Calculated properties

formula & symmetry & system & measured & method & remark & result \\
\hline
L12 Al$_3$Y & - & - & - & mBEEF & - & mean atomic volume 19 Å³/atom \\
AgAlZr & P$\bar{6}$m2, #187 & -0.75% strain applied along the [0001] axis & - & r2SCAN & - & lowest Γ-point phonon frequency excluding acoustic modes (imaginary reported as negative) 109.8 cm-1 \\
eta-N$_2$Ti$_3$ & - & 10 GPa & - & MACE-MPA-0 (machine-learned potential) & without LO-TO splitting & highest optical phonon frequency at Γ 573 cm-1 \\
CdF$_6$Tl & R$\bar{3}$, #148 & - & - & HSE12s & - & calculated E$_{gap}$ 0.0 eV \\
CuIn$_2$Sc$_3$ & P4/mmm, #123 & - & - & r2SCAN & - & unit-cell parameter a 3.301 Å; density ρ 5.763 g/cm³; average nearest-neighbor distance 2.955 Å; average distance from Cu to its 8 nearest neighbors 2.805 Å \\
Al$_3$As$_3$GaP & Cm, #8 & -1% biaxial strain parallel to (010) & - & r2SCAN & - & static k value 11 \\
GeSi$_3$Sn$_2$ & I$\bar{4}$m2, #119 & - & - & LDA & - & elastic constant C$_{33}$ 114.4 GPa; elastic constant C$_{44}$ 54.49 GPa; Hill-averaged Poisson ratio 0.241; Vickers hardness (empirical model) 6.704 GPa; polycrystalline longitudinal sound velocity 5.392 km s⁻¹; polycrystalline transverse sound velocity 3.151 km s⁻¹ \\
Cs2AuCdI & P4/nmm & at 2 GPa & - & PBEsol & - & (V − V$_0$)/V$_0$ -18.89 % \\
Ca$_3$O$_4$V & Cmmm, #65 & - & - & PET-OMat-S (machine-learned potential) & not the ground state & mean atomic volume 13 Å³/atom \\
PdPtRuV & Pmmm, #47 & - & - & r2SCAN & - & mean atomic volume 14 Å³/atom \\
AlB$_4$N$_5$ & I$\bar{4}$m2, #119 & 5 GPa & - & PBEsol & - & lowest Γ-point phonon frequency excluding acoustic modes (imaginary reported as negative) 242.7 cm-1; average lattice thermal conductivity at 300 K 263.5 W/mK; lattice thermal conductivity perpendicular to the c axis at 300 K 324.2 W/mK; κ$_l$,avg (300 K, no isotope scattering) 306.1 W/mK \\
TeZn & P6$_4$22, #181 & +0.75% strain applied along the [0001] axis & - & LAK & - & elastic strain energy 0.228 meV per atom; longitudinal stress in uniaxial tension (+) or compression (−) 0.628 GPa \\
Ru3Rh2Pt & P3m1 & - & - & PBEsol & - & lowest Γ-point phonon frequency excluding acoustic modes (imaginary reported as negative) 66.70 cm-1; ab-plane electron-phonon resistivity at 300 K 9.425 uOhm cm; c-axis ρ$_e$-ph at 300 K 19.09 uOhm cm; λ$_e$-ph 0.525; electron mean free path (EMFP) at 300 K 4.897 nm \\
BrClILi$_3$ & Cc, #9 & - & - & PBEsol & - & m$_e$* 0.40 m_e \\
CuNbPt$_2$ & Pmmm, #47 & - & - & HISS+SOC & - & calculated E$_{gap}$ 0.0 eV \\
BaGa$_2$GeMn & P4/mmm, #123 & - & - & AM05 & - & electronic density of states near the Fermi level (within about 0.2 eV) 0.408 states/eV per atom \\
Al$_5$Co$_4$Pt & P4/mmm, #123 & - & - & WC & doubtful: it includes the strain energy of another functional's geometry & ΔE$_f$ -0.7 eV atom⁻¹ \\
ordered CaS$_{0.25}$Se$_{0.75}$ & Cmmm, #65 & -3.6% equibiaxial strain in (001), other strain components zero & - & HSE06 & - & calculated E$_{gap}$ 2.8 eV \\
SiTiZr & Fmmm, #69 & - & - & PET-OMat-S (machine-learned potential) & - & ΔE$_f$ -0.7 eV atom⁻¹ \\
HfPtS$_4$ & P$\bar{3}$m1, #164 & -1% biaxial strain parallel to (0001) & - & optB88-vdW & - & mean atomic volume 21 Å³/atom \\
AgPtZr & I4mm, #107 & - & - & r2SCAN & - & electronic density of states near the Fermi level (within about 0.2 eV) 0.368 states/eV per atom; average Fermi velocity 5.515 10⁵ m/s; Hill-averaged shear modulus G$_H$ 59.23 GPa; aggregate Young's modulus Y (VRH) 157.6 GPa; elastic constant C$_{11}$ 207.4 GPa; elastic constant C$_{12}$ 155.3 GPa \\
CaMnO$_8$Se$_2$ & C2/m, #12 & - & - & CHGNet 0.3.0 (machine-learned potential) & - & B$_0$ 39 GPa \\
NiPt & P4/mmm, #123 & fixed RuPt cell & unstrained Pt0.5Ni0.5 (alloy, disordered fcc, Fm-3m): band gap 0 eV (a metal, no gap) & HSEsol & - & calculated E$_{gap}$ 0.0 eV \\
ordered Hf$_{0.5}$Zr$_{1.5}$Pt & P4mm, #99 & - & - & AM05 & - & electronic density of states near the Fermi level (within about 0.2 eV) 0.509 states/eV per atom \\
Cu2PbTe3 & Imm2 & - & - & r²SCAN+SOC & - & ΔE$_f$ -0.1 eV atom⁻¹ \\
TaSe2 & P-6m2 & -3% biaxial strain in the (0001) plane & unstrained TaSe2 (P63/mmc): volume 21.67 Å³/atom (diffraction) & r²SCAN+D3(BJ) & - & mean atomic volume 21 Å³/atom \\
LiPtAl2 & Fm-3m & - & - & PET-OMAD-S (machine-learned potential) & - & B$_0$ 121 GPa \\
tetragonal Zn2HgBeTe4 & P-4m2, no. 115 & - & - & PBEsol & - & ΔE$_f$ -0.3 eV atom⁻¹ \\
O$_3$Te & Pnnm, #58 & - & O3Te (R-3c): volume 11.35 Å³/atom (diffraction) & PET-OMat-S+D3(BJ) (machine-learned potential) & - & mean atomic volume 12 Å³/atom \\
Rh$_3$RuSr$_8$ & Pm$\bar{3}$m, #221 & - & - & MACE-MPA-0 (machine-learned potential) & - & polycrystalline longitudinal sound velocity 2.956 km s⁻¹; polycrystalline transverse sound velocity 1.502 km s⁻¹; Debye temperature from elastic constants 155.2 K \\
Ba$_2$LaNbO$_6$ & R$\bar{3}$, #148 & +0.8% biaxial strain parallel to (0001) & - & r2SCAN & without LO-TO splitting & highest optical phonon frequency at Γ 755 cm-1 \\
Cu$_3$TaTi$_2$ & P2/m, #10 & - & - & r2SCAN & - & electronic density of states near the Fermi level (within about 0.2 eV) 0.896 states/eV per atom; orientationally averaged unscreened plasma frequency 5.146 eV; bulk resistivity × MFP, directional mean 8.329 10⁻¹⁶ Ω m² \\